r2SCAN+rVV10 gives monoclinic CdP8Te [#7] a volume of 23 Å³ per atom.

Measurements on CsI3 (Pnma) find a volume of 47.45 Å³/atom (diffraction). PBE predicts that orthorhombic cesium triiodide (CsI3) [#63] has a volume of 64 Å³ per atom.

r2SCAN+D4 predicts that tetragonal carbon tetraiodide (CI4) [#121] has a volume of 38 Å³ per atom.

r2SCAN gives Sc10Mn3Co8Ga3 [R-3m] a volume of 16 Å³ per atom.

r2SCAN predicts that tetragonal LuTiSiH [#129] has a volume of 15 Å³ per atom.

As measured, ScSb (Fm-3m) has a volume of 25.14 Å³/atom (diffraction). r2SCAN gives CsCl-type scandium antimonide a volume of 24 Å³ per atom.

r2SCAN gives orthorhombic La6Sb4Te7 [#25] a volume of 33 Å³ per atom.

r2SCAN+rVV10 gives monoclinic Sr2(HSO4)2(SO4) [#15] a volume of 13 Å³ per atom.